Computed values

Formula; Space group; Case; Theory; Remark; Result; measured
LaGeGa; I-4m2; -; MACE-MPA-0 (machine-learned potential); -; formation energy -0.8 eV/atom; -
InB₂N₃; P6₃/mmc; -; rev-vdW-DF2; -; volume 12 Å³/atom; -
Al₂S₃; R-3c; -; DFT-PBE; -; "lattice constant a 6.073 Å; lattice constant c 16.45 Å; density 2.846 g/cm³; mean distance to the nearest neighbour 2.391 Å"; density = 2.36 g/cm³ (γ)
Sn₄S₂SeTe; C2/m; -; MACE-MPA-0 (machine-learned potential); -; volume 28 Å³/atom; -
Mg₂BiBr; R3m; -; PBE+D3(BJ); without LO-TO splitting; highest zone-center phonon frequency 266 cm-1; -
BeBrCl; Pbam; -2% uniaxial strain along [001]; PBE+D3(BJ); -; mean electron effective mass 0.60 m_e; -
GdPt₂Si₂; I4/mmm; -; DFT-PBEsol; -; formation energy -1.1 eV/atom; -
TaW; Cmmm; -4.5% [010] uniaxial strain; DFT-r2SCAN; without LO-TO splitting; highest zone-center phonon frequency 196 cm-1; -
SnS; Cmce; -; DFT (LDA); -; mean electron effective mass 0.16 m_e; SnS (orthorhombic, Pnma): electron mass = 0.45 m_e (density-of-states)
L12 LuAl3; Pm-3m; -; DFT-r2SCAN; -; density of states within about 0.2 eV of the Fermi level 0.298 states/eV per atom; -
DyPtBi; F-43m; -; DFT-PBE; -; "density of states within about 0.2 eV of the Fermi level 2.427 states/eV per atom; mean Fermi velocity 0.337 10⁵ m/s; spin polarisation near the Fermi level -97.66 %; largest spin moment on one atom 5.052 μB"; -
WAl₁₂; Im-3; -; PET-OMat-S (machine-learned potential); -; volume 17 Å³/atom; -
MoMn₂Al₈; C2/m; -; DFT-PBE; -; largest spin moment on one atom 1.540 μB; -
Na₃MgCo₂F₉; P4/mmm; -; DFT-r2SCAN; -; net magnetic moment 0.0 μB/atom; -
ZrV3O8; C2/m; -1% uniaxial strain along [010]; DFT-PBEsol; -; volume 10 Å³/atom; -
MgCuZn4O6; P3m1; -; DFT-PBE; -; net magnetic moment 0.0 μB/atom; -
GaAl₅N₃P₃; Cm; (001) in-plane biaxial strain of +1%, no out-of-plane cell relaxation; PBE0@PBE; -; calculated smallest direct gap 1.733 eV; -
ScInAl₂O₆; R3; -; DFT-PBE; doubtful; hole mass (harmonic mean over directions) 5.234 m_e; -
GaB₄N₃As₂; R3m; lattice fixed to that of GaB₄N₃P₂; DFT-PBEsol; -; density of states within about 0.2 eV of the Fermi level 0.068 states/eV per atom; -
KSrBr₃; P4/mbm; -; DFT-PBE; -; mean electron effective mass 0.39 m_e; -
B2 AlRu; Pm-3m; on the lattice of TiRu; DFT-PBEsol; -; "density of states within about 0.2 eV of the Fermi level 0.874 states/eV per atom; mean Fermi velocity 5.137 10⁵ m/s; shear modulus (Hill average) 92.85 GPa; Young's modulus (Hill average) 233.8 GPa; elastic constant C11 260.6 GPa; elastic constant C12 112.5 GPa"; unstrained AlRu (Pm-3m): shear modulus = 106 GPa (polycrystal, experimental column of Table 8), Young's modulus = 267 GPa
HfZrN₂; P-6m2; -; DFT-PBEsol; -; volume 12 Å³/atom; -
KAlMo₂O₈; P-3m1; under 6 GPa pressure; GW (G₀W₀@PBE); -; calculated smallest direct gap 6.413 eV; -
RhCu₅Al₂; R-3m; -; PET-OMat-S (machine-learned potential); -; "elastic constant C44 32.28 GPa; Poisson's ratio (Hill average) 0.400; longitudinal speed of sound in a polycrystal 4.963 km/s; transverse speed of sound in a polycrystal 2.029 km/s; elastic Debye temperature 292.9 K"; -
hexagonal-diamond Ge; -; +0.8% [11-20] uniaxial strain; DFT-HSE06; -; calculated band gap 0.2 eV; -
Mg₂PI; P3m1; -; PBE+D3+SOC; -; volume 25 Å³/atom; -
Sc₂O₃; R3m; -; HSEsol; -; calculated band gap 4.6 eV; Sc2O3 (Ia-3): band gap = 6.0 eV (approximate)
SnSi7; I-42m; -; DFT (LDA); -; elastic Debye temperature 503.4 K; -
Li₂SrNb₂O₇; I4/mmm; +0.5% [001] uniaxial strain; DFT-PBE; -; mean electron effective mass 0.42 m_e; -
Ga₅P₂As₂Sb; Cm; -; GLLB-SC; -; mean electron effective mass 0.07 m_e; -
TlAg₃Se₂; C2/m; (001)-plane biaxial strain: -2.4%; DFT-PBEsol; -; calculated smallest direct gap 0.378 eV; -
Cs₂AgScCl₆; P-3m1; -; PBE+U; -; volume 32 Å³/atom; -